ordered Al0.2Ga0.8As in I-4 was studied in PBEsol (remark: without LO-TO splitting), where its highest zone-center phonon equals 346 cm-1.
CdSiCS in P3m1 (under uniaxial strain of -1.5% in the [0001] direction) was studied in PBEsol (remark: without LO-TO splitting), where its highest zone-center phonon equals 644 cm-1.
Within PET-OMAD-S (machine-learned potential), CaMgSi in P4/nmm (remark: without LO-TO splitting) is found to have a highest zone-center phonon of 310 cm-1.
Within PBEsol, BaSb2O6 in P-31m ((11-20) biaxial strain, ε∥ = -3.6%, ε⊥ = 0) (remark: without LO-TO splitting) is found to have a highest zone-center phonon of 682 cm-1.
Ca4AsBiO in I4mm was studied in r²SCAN (remark: without LO-TO splitting), where its highest zone-center phonon equals 362 cm-1.
Within PET-MAD-S 1.6 (machine-learned potential), TiVSi2 in Pmmm (remark: without LO-TO splitting) is found to have a highest zone-center phonon of 442 cm-1.
Cs2Nb2I3Br3 in Amm2 was studied in SevenNet-l3i5 (machine-learned potential) (remark: without LO-TO splitting), where its highest zone-center phonon equals 282 cm-1.
Within MACE-MPA-0 (machine-learned potential), ScAlO3 in R3c (under 6 GPa) (remark: without LO-TO splitting) is found to have a highest zone-center phonon of 728 cm-1.
Within PET-OMat-S (machine-learned potential), RuIrNi2Si8 in P4/mmm (remark: without LO-TO splitting) is found to have a highest zone-center phonon of 405 cm-1.
Within PET-OMat-S (machine-learned potential), Co4NiSi10 in C2/m (remark: without LO-TO splitting) is found to have a highest zone-center phonon of 382 cm-1.
Within PBE, alpha-cristobalite-like CO2 (remark: doubtful; without LO-TO splitting) is found to have a highest zone-center phonon of 1218 cm-1. In experiments on CO2 (alpha-CO2 (cubic), Pa-3), the highest zone-centre phonon is 2344 cm⁻¹ (film, 65 K, infrared transmission spectroscopy).
Within PET-MAD-S 1.6 (machine-learned potential), Sc2GaAlN4 in Pmm2 (remark: without LO-TO splitting) is found to have a highest zone-center phonon of 683 cm-1.
TiSiO4 in P21/c was studied in PBEsol (remark: without LO-TO splitting), where its highest zone-center phonon equals 846 cm-1.
ordered PbSe0.5Te0.5 in P4/mmm (under uniaxial strain of +1.5% in the [110] direction) was studied in GFN1-xTB (tight binding) (remark: without LO-TO splitting), where its highest zone-center phonon equals 92 cm-1.
K2PtBr6 in Fm-3m (under 2 GPa) was studied in LDA (remark: without LO-TO splitting), where its highest zone-center phonon equals 258 cm-1. Experiment gives K2PtBr6 (cubic, Fm-3m) at ambient pressure a highest zone-centre phonon of 251 cm⁻¹ (powder, infrared and INS).
Y3AlO6 in R3 was studied in MACE-MPA-0 (machine-learned potential) (remark: without LO-TO splitting), where its highest zone-center phonon equals 613 cm-1.
ScZnAlC2 in P-4m2 (at 4 GPa) was studied in MACE-MPA-0 (machine-learned potential) (remark: without LO-TO splitting), where its highest zone-center phonon equals 590 cm-1.
LiH in Fm-3m ((001) plane strained biaxially by -2%) was studied in PBEsol (remark: without LO-TO splitting), where its highest zone-center phonon equals 700 cm-1. In the lab, unstrained LiH (Fm-3m) shows a highest zone-centre phonon of 592 cm⁻¹ (zone-centre TO phonon).
Within MACE-MPA-0 (machine-learned potential), CdSnO3 in R32 (remark: without LO-TO splitting) is found to have a highest zone-center phonon of 600 cm-1.
Within r²SCAN, a sheet of NbSe2 (+1.5% biaxial strain in its plane) (remark: without LO-TO splitting) is found to have a highest zone-center phonon of 282 cm-1.
NaHF2 in R-3m was studied in r²SCAN (remark: without LO-TO splitting), where its highest zone-center phonon equals 1444 cm-1. Experiment gives NaHF2 (R-3m) a highest zone-centre phonon of 1500 cm⁻¹ (A2u, HF2 asymmetric stretch, broad band, vibrational and neutron spectroscopy).
Within PBEsol, HfGeO4 in P4/mmm (remark: without LO-TO splitting) is found to have a highest zone-center phonon of 685 cm-1.
rock salt SrSe in Fm-3m was studied in PET-OMat-S (machine-learned potential) (remark: without LO-TO splitting), where its highest zone-center phonon equals 127 cm-1. As measured, it has a zone-centre TO phonon of 141 cm⁻¹.
Within rev-vdW-DF2, diamond cubic Si (remark: without LO-TO splitting) is found to have a highest zone-center phonon of 509 cm-1. Experimentally, it has a highest zone-centre phonon of 520 cm⁻¹ (Raman scattering).
rock salt CaS in Fm-3m ((111) biaxial strain, ε∥ = +2.4%, ε⊥ = 0) was studied in PET-OMat-S (machine-learned potential) (remark: without LO-TO splitting), where its highest zone-center phonon equals 194 cm-1. In experiments on unstrained CaS (Fm-3m), the highest zone-centre phonon is 229 cm⁻¹ (single crystal, infrared reflection).
Janus SnSSe ((0001) plane strained biaxially by -0.75%) was studied in LDA (remark: without LO-TO splitting), where its highest zone-center phonon equals 315 cm-1.
cubic Li3Bi (under uniaxial strain of -0.75% in the [111] direction) was studied in PBEsol (remark: without LO-TO splitting), where its highest zone-center phonon equals 332 cm-1.
Within SevenNet-l3i5 (machine-learned potential), KLiTa2O6 in Cmmm (remark: without LO-TO splitting) is found to have a highest zone-center phonon of 876 cm-1.
spinel CdCr2S4 in Fd-3m ((001) biaxial strain, ε∥ = +1%, ε⊥ = 0) was studied in PET-OMat-S (machine-learned potential) (remark: without LO-TO splitting), where its highest zone-center phonon equals 360 cm-1. As measured, unstrained CdCr2S4 (cubic spinel, Fd-3m) has a highest zone-centre phonon of 396 cm⁻¹ (single crystal, Raman scattering).
Within PBE, a sheet of GeS (-2% biaxial strain in its plane) (remark: without LO-TO splitting) is found to have a highest zone-center phonon of 328 cm-1.
Within PET-OMat-S (machine-learned potential), PtNi3 in Pm-3m (on the lattice of MnNi3) (remark: without LO-TO splitting) is found to have a highest zone-center phonon of 302 cm-1.
Within PBEsol, ordered Cd0.5Hg0.5Te in P3m1 (under uniaxial strain of -3% in the [11-20] direction) (remark: without LO-TO splitting) is found to have a highest zone-center phonon of 147 cm-1.